Calculated properties

When a shorted thin-film capacitor of wurtzite-structured GaN(0001) with C-terminated TaC(111) as top and bottom electrodes (8 cation planes thick, rock-salt TaC strained to fit the film, single domain, at the interface that the polarization points toward) is calculated with r2SCAN+rVV10 (remark: not checked against measurements; an interface reacted), the vertical distance between the outermost film cations and the electrode's surface plane is 2.01 Å, the first-layer buckling of the electrode is 0.00 Å, the Bader charge per unit area of the electrode half nearer the interface is -4.46 e/nm², the Bader atomic charge averaged over the film's outermost N atoms is -1.59 e and the Δz_max of the film's N beyond its outermost cations is -0.66 Å. When a substrate-free HfO2 film with a thickness of 5 cation layers, cut parallel to the (111) plane of the polar Pca21 crystal (polar axis c, with 1 × (O added as a peroxide) on each face per 45 Å² cell) is calculated with r2SCAN+rVV10 (remark: not checked against measurements), the average nearest-neighbour bond length in cation plane 1 starting from the polarisation's positive face is 2.137 Å, the average nearest-neighbour bond length in cation plane 2 starting from the polarisation's positive face is 2.121 Å, the average nearest-neighbour bond length in cation plane 3 starting from the polarisation's positive face is 2.122 Å, the average nearest-neighbour bond length in cation plane 4 starting from the polarisation's positive face is 2.120 Å and the average nearest-neighbour bond length in cation plane 5 starting from the polarisation's positive face is 2.123 Å. We ran r²SCAN on a Zn atom (bonded to 4 O; 3.48 Å from the defect) at an O vacancy holding one H (charge -1; as H on metal; the missing O was bonded to 1 In, 1 Ga and 1 Zn; nearest metals Zn at 1.6 Å, Ga at 2.0 Å, In at 2.5 Å, Ga at 3.2 Å and Zn at 3.7 Å) in InGaZnO4 (amorphous, low density, 4.75 g/cm³) (remark: such values missed their lab check; a learned potential made the glass; metals trap two of the electrons, and in HSE06 such forms are almost never as stable as charge +1) and found that its zinc-67 quadrupolar coupling C_Q is 32.5 MHz and its EFG asymmetry parameter η is 0.71. We ran LAK with a full core hole on r2SCAN geometries on an O atom (neighbours Ga at 1.79 Å (which has 4 O), Ga at 1.88 Å (3 O), Zn at 2.03 Å (6 O); 2.68 Å from the defect) at an O vacancy (charge 0; the missing O was bonded to 1 In and 2 Ga; nearest metals Ga at 1.2 Å, In at 1.9 Å, Ga at 2.1 Å, Ga at 3.3 Å and Zn at 3.4 Å) in amorphous mixed oxide of indium, gallium and zinc in the atomic proportions 2:1:2 (1 eV broadening, energy scale calibrated to ZnO's measured peak) (remark: not checked against measurements; a learned potential made the glass; it may ionize in a larger cell) and found that its σ_peak (O K-edge absorption, 1st of 3 peaks) is 1.00 Mb, its O K-edge XAS intensity at the top of peak 2 of 3 (as a cross section) is 0.80 Mb and its oxygen K-edge X-ray absorption cross section at peak 3 of 3 is 0.50 Mb. When clean p(2×2) Si(100) with tilted (buckled) surface dimers and adsorbed BH3 (coverage 0.85 per nm², intact) is calculated with RPBE-D3//r2SCAN+rVV10 (remark: the same calculation in r2SCAN+rVV10 missed its lab check; partly dissociated, with a bond stretched by over 18%), the Ead referenced to 0.5 B2H6 is -0.81 eV. When carbon on the arsenic sublattice at the As core of an undissociated 60° perfect dislocation in GaAs (space group #216) (Burgers vector 1/2⟨110⟩, line along ⟨110⟩, glide plane (111), core structure: glide set, with a 5/7 ring and a single period, one defect per 16.0 Å of line) is calculated with HSE06 on r2SCAN geometries (remark: not checked against measurements), the most stable charge state at the dislocation core with the Fermi level at mid-gap is -1 e and the equilibrium charge state q in the bulk for EF = E_VBM + Eg/2 is -1 e. We ran r2SCAN+rVV10//rev-vdW-DF2 on MeCpH adsorbed on Al/Sc-terminated Al3Sc(111) (MeCpH: 1-methylcyclopentadiene) (remark: the same calculation in rev-vdW-DF2 missed its lab check on binding energies) and found that its ΔG_ads (harmonic approximation, 200 °C, 10 Pa) is 0.02 eV, its ΔG_ads (harmonic approximation, 300 °C, 10 Pa) is 0.30 eV and its ΔG_ads (harmonic approximation, 400 °C, 10 Pa) is 0.57 eV. When the etch step (*N)2SiF2 + Cl2(g) → (*N)SiClF2 + *NCl (Cl2 breaking the Si-N back bond; once the site has reacted with 1 HF; the site also has a dative bond to *NH2) on β-Si3N4(0001) with 6.0 NH2 and 6.0 NH per nm² (1.50 nm² cell) is calculated with ωB97M-V//r2SCAN+rVV10 (remark: r2SCAN+rVV10 missed its lab check on barriers; a higher saddle may lie on the way; a lower path may exist), the reaction barrier with respect to the adsorbed reactant is 1.34 eV, the apparent activation barrier relative to the separated reactants is 1.15 eV, the barrier for the reverse step, starting from an intermediate is 1.29 eV and the overall activation barrier (maximum energy increase from any state to a subsequent one) is 1.34 eV. We ran ωB97M-V//ωB97X-D3(BJ) on the gas-phase dissociative electron attachment e⁻ + BEt2 → BEt + C2H5⁻ (remark: not checked against measurements) and found that its thermochemical threshold at 0 K is 3.25 eV. When the reaction of Si(OH)3(OSiF2(OH)) with H2O in water to yield SiF2(OH)2 and Si(OH)4 (undissociated molecules at 1 mol/L in pure water, no explicit solvent) is calculated with r2SCAN-D4/SMD//B3LYP-D4 (remark: checked against only a few measurements), the G(products) − G(reactants) at 25 °C is -2.9 kJ mol⁻¹. We ran transition-state theory on r2SCAN+rVV10 on the reaction Ru(EtCp)(NC4H4) → C11H12NRu* + H* (by C-H scission; Ru(EtCp)(NC4H4) = (ethylcyclopentadienyl)(pyrrolyl)ruthenium) on bare Co(0001) (0.84 nm² cell, gas at 10 Pa) (remark: this method missed its lab check on sticking probabilities; a higher saddle may lie on the way; crowded by its periodic images; with estimated vibrations) and found that its decadic logarithm of the reverse reaction rate constant, k in s⁻¹, at 250 °C is 6.8 and its log10 of the fraction of impinging molecules that react at 250 °C is 0.0. When an O atom (bonded to 3 In and 1 Zn; 3.76 Å from the defect) at interstitial H (charge -1; as H on metal; nearest metals In at 1.9 Å, In at 2.1 Å, In at 2.9 Å, In at 3.0 Å and Zn at 3.4 Å) in amorphous mixed oxide of indium, gallium and zinc in the atomic proportions 4:1:1 is calculated with LAK on r2SCAN geometries (remark: such values missed their lab check; a learned potential made the glass; usually not the lowest form at this charge; the sign means little, as η is near 1), the C_Q(¹⁷O) is -1.64 MHz. We ran DD-RSH-CAM on a Zn substitutional on Cu (ZnCu) in Cu2O (space group #224) (remark: this charge state isn't settled) and found that its distance between Zn and its nearest neighbor O in the +1 charge state is 1.85 Å, its zinc displacement from the lattice site in the +1 charge state is 0.15 Å, its distance between Zn and its nearest neighbor O in the 0 charge state is 1.95 Å and its zinc displacement from the lattice site in the 0 charge state is 0.55 Å. We ran ωB97M-V/C-PCM//B3LYP-D4 on Si-N bond breaking in silicon nitride (modeled by the cluster Si(NH2)3-NHSiH3) by an aqueous F⁻/NH4⁺ etchant (3 further explicit waters, etchant at 1 mol/L, its parts already together, associative path) (remark: this method missed its lab check) and found that its free energy of the pre-reaction complex with respect to the isolated reactants at 25 °C is 33.1 kJ mol⁻¹, its ΔG‡(TS1) vs. separated reactants (Si–F formation, 25 °C) is 60.7 kJ mol⁻¹, its free-energy difference at 25 °C (first intermediate, an adduct, minus separated reactants) is 39.6 kJ mol⁻¹, its free energy of the hydrogen-transfer transition state TS2 with respect to the isolated reactants at 25 °C is 58.2 kJ mol⁻¹, its ΔG of the second intermediate vs. separated reactants (adduct, 25 °C) is 32.5 kJ mol⁻¹ and its Gibbs free energy of the product complex relative to the separated reactants at 25 °C is -39.1 kJ mol⁻¹. We ran rev-vdW-DF2//r2SCAN+rVV10 on SiH3Cl adsorbed on bare α-Al2O3(0001) (coverage 0.73 per nm², intact) (remark: not checked against measurements; partly dissociated, with a bond stretched by over 18%; at best metastable, as a reacted form is lower in r2SCAN+rVV10; a bond of the surface opens) and found that its energy of adsorption, negative when adsorption is favorable is -1.49 eV. When bromine adatom on a clean copper (111) surface (coverage 1.14 per nm²) is calculated with r2SCAN+rVV10, the net charge of the adsorbed species by Bader partitioning is -0.45 e, the work function change upon adsorption is 0.00 eV and the size of the Hirshfeld-partitioned spin moment on the adsorbed species is 0.00 μB. We ran transition-state theory on optB88-vdW//r2SCAN+rVV10 on the reaction PH2(tBu) → PH(tBu)* + H* (opening one of the surface's Si-O bonds; PH2(tBu) = (tert-butyl)phosphine) on SiO2 (amorphous, dried, strained exposed Si, 1.4 free OH/nm²) (1.45 nm² cell, gas at 10 Pa) (remark: r2SCAN+rVV10 missed its lab check on sticking probabilities; one patch of a glass that a learned potential made; the product can fall back, so it assumes a further step that takes 1 s; the slab has a lower form; with estimated vibrations) and found that its lg(r_net / s⁻¹) per site, competing pathways excluded, T = 150 °C is -6.1, its lg(r_net / s⁻¹) per site, competing pathways excluded, T = 250 °C is -6.3, its lg(r_net / s⁻¹) per site, competing pathways excluded, T = 350 °C is -7.3 and its lg(r_net / s⁻¹) per site, competing pathways excluded, T = 450 °C is -8.1. We ran harmonic transition-state theory on RPBE//rev-vdW-DF2 on the reaction SiF* + H* → HF* + Si* on Si-terminated hexagonal MoSi2(10-11) and found that its log10 of the forward rate constant in site⁻¹ s⁻¹ at 200 °C and unit coverages is -7.5, its log10 of the forward rate constant in site⁻¹ s⁻¹ at 300 °C and unit coverages is -3.8, its log10 of the forward rate constant in site⁻¹ s⁻¹ at 400 °C and unit coverages is -1.3 and its lg(k_rev/s⁻¹) at 300 °C, site-normalised, unit coverages is 6.7. When the gas-phase reaction Hf(NEtMe)4 → Hf(NHMe)(NEtMe)3 + C2H4 is calculated with transition-state theory on r2SCAN-D4//PBE0-D3(BJ) (remark: not checked against measurements), the log10[k∞(200 °C)/s⁻¹] is -16.5, the log10[k∞(300 °C)/s⁻¹] is -11.3 and the log10[k∞(400 °C)/s⁻¹] is -7.7. We ran r²SCAN on LuRhIn (space group #62) (axes b < a < c) and found that its cell parameter a is 6.879 Å, its b-axis lattice constant is 4.196 Å and its lattice constant c is 8.428 Å. When LuRhIn (Pnma) is measured, a = 6.903, b = 4.131, c = 8.482 Å (diffraction, on the paper's own axes). When an isolated pair of neutral K and Zn atoms (lowest electronic state found, head-on collision, by centre-of-mass energy) is calculated with scalar-relativistic CCSD(T) (remark: not checked against measurements), the r_min(E = 1000 eV) is 0.514 Å and the r_min(E = 3000 eV) is 0.3427 Å. When monoclinic P21/c HfO2 with 6.25% cation-site Gd doping and 1.56% of O sites vacant for charge compensation (clamped to the polar phase's (111) plane at -1% biaxial strain, in its own lowest orientation, one quasi-random Hf30Gd2O63 cell) is calculated with HSE06 on r2SCAN+rVV10 geometries (remark: not checked against measurements; the monoclinic phase is strongly distorted; 4f levels left out), the calculated Eg (counting any defect levels) is 5.59 eV. When an Al atom (bonded to 2 C and Cl, and to O of the surface) of intact adsorbed AlMe2Cl on 4H-SiC(0001):OH (all top Si atoms singly terminated) (coverage 1.02 per nm²) is calculated with r2SCAN ΔSCF on r2SCAN+rVV10 geometries (remark: its lab check passed, but had no case like this; an idealized termination; its calibration, in a metal, may not carry over), the binding energy Eb of the aluminum 2p3/2 level with respect to the vacuum level of the surface without adsorbates (calibrated to one measured line) is 78.11 eV. When the aqueous conversion of [Fe(C2H6O7P2)(H2O)4] (octahedral, quintet, ligand bound by 2 phosphoryl O, protonated at alcohol O and phosphoryl O ×2) to [Fe(C2H6O7P2)(H2O)5] (octahedral, quintet, ligand bound by 1 phosphoryl O, protonated at alcohol O and phosphoryl O ×2) (balanced by liquid water; ligand, in any protonation state: 1-hydroxyethane-1,1-diphosphonate) is calculated with ωB97M-V/SMD//B3LYP-D4 with no outer waters (remark: not checked against measurements), the standard ΔG at 25 °C is 21.4 kJ mol⁻¹.